Computed values

| compound | symmetry | case | theory | remark | cell volume per atom [Å^3/atom] | measured |
|---|---|---|---|---|---|---|
| AlPt2 | Fm-3m | - | HSE12s | - | 15.8 | - |
| CGe9 | R3m | -0.8% [0001] uniaxial strain | HSE06 | - | 20.6 | - |
| Bi2Se6Sr | P-31m | - | SCAN | - | 31.6 | - |
| ordered CaSn0.5Ge0.5Te2 | P2/m | - | MS1 | - | 31.6 | - |
| As2Pd | C2/c | - | LDA | - | 18.9 | As2Pd (Pa-3): volume = 17.87 Å³/atom (diffraction) |
| L21 Fe2GaMn | Fm-3m | - | LDA | not the ground state | 10.7 | - |
| PbSeSn4Te4 | I4mm | - | r²SCAN | - | 32.3 | - |
| Ge9Si5 | R3m | - | PBEsol | - | 21.7 | - |
| C2HfTa | R-3m | - | PBEsol | - | 11.5 | - |
| MgScAlO4 | Imma | - | r²SCAN+D3(BJ) | - | 10.6 | - |
| AsCu3Se4 | P-43m | - | HSE06 | - | 21.6 | - |
| BiMg3N | Pm-3m | - | r²SCAN | - | 16.9 | - |
| rhombohedral Al4C3 | - | under biaxial strain of -3% in the (10-10) plane | PBEsol | - | 11.0 | unstrained Al4C3 (R-3m): volume = 11.42 Å³/atom (diffraction) |
| GePd5Sn | P4/mmm | - | r²SCAN | - | 16.1 | - |
| MoPt4 | I4/m | - | OFR2 | - | 15.0 | - |
| Cr3Ge | Pm-3m | - | LDA | - | 11.4 | - |
| ordered Mg0.4Cd0.2Hg0.2Zn0.2S | Cm | - | r²SCAN | - | 23.1 | - |
| InO4Ta | Cmmm | - | revTPSS | - | 12.6 | InO4Ta (P2/c): volume = 11.98 Å³/atom (diffraction) |
| Ga5InSb6 | R3 | - | r²SCAN | - | 29.8 | - |
| Fe3HfRu3Si3Zr2 | Imm2 | - | HSE06 | - | 13.7 | - |
| Nb2Pd | I4/mcm | - | PET-OMat-S (machine-learned potential) | - | 17.7 | - |
| KBeBr3 | Cmc21 | - | PBEsol | - | 30.2 | - |
| Co2CuNb3 | P-3m1 | +1% [11-20] uniaxial strain | MACE-MPA-0 (machine-learned potential) | - | 14.6 | - |
| ordered In0.2Ga0.8Sb | R3m | under an applied pressure of 4.5 GPa | HSE06 | - | 28.0 | - |
| RbZn2BO3Cl2 | R32 | - | r²SCAN+D4 | - | 21.5 | - |
| CoP2RhY | I-4m2 | - | LDA | not the ground state | 14.0 | - |
| Ru3Ta5 | P4/mmm | - | LDA | - | 15.8 | - |
| HgSbAs | P3m1 | - | HSE06 | - | 27.4 | - |
| AsOS2Sb | Cmc2_1 | - | MACE-MPA-0+D3(BJ) (machine-learned potential) | - | 20.1 | - |
| ordered Ba0.5Sr1.5Ag2Se3 | Cm | - | r²SCAN | - | 26.6 | - |
| ordered Mg0.75Zn0.25Se0.25Te0.75 | Cm | under biaxial strain of -1.5% in the (100) plane | PET-OMAD-S (machine-learned potential) | - | 29.6 | - |
| GeSbTe3 | R-3 | - | rVV10 | - | 33.7 | - |